Simulation summary

formula; space group; functional; ΔHf [eV per atom]; observed
epsilon-iron(III) oxide; -; r2SCAN+U+rVV10; -1.7; formation enthalpy -797.9 kJ/mol (acid solution calorimetry)
BiCoGaO4(O2); Pnma, no. 62; r2SCAN+U+rVV10; -1.3; -
Na5Nd3Bi2O10; P-1, no. 2; r2SCAN+rVV10; -2.4; -
ScTa2Os4IrB2; P4/mbm; r²SCAN; -0.5; -
BeSnBi2; I-42d, no. 122; r2SCAN+rVV10; 0.2; -
CuFeO(OH)2F; P21/m, no. 11; r2SCAN+U+rVV10; -1.4; -
manganese difluoride (MnF2); Pa-3, no. 205; r2SCAN+U+rVV10; -2.9; MnF2 (P42/mnm): formation enthalpy -793 kJ/mol
InZrSbO6; P2, no. 3; r2SCAN+rVV10; -2.4; -
AuCrTiMoO6; Pmmm, no. 47; r2SCAN+U; -2.0; -
Nb2N3; P-4m2, no. 115; r2SCAN+rVV10; -1.2; -
BiAlO3; Cm, no. 8; r2SCAN+rVV10; -2.3; -
CaBi2ZrS6; P21/c, no. 14; r²SCAN; -1.2; -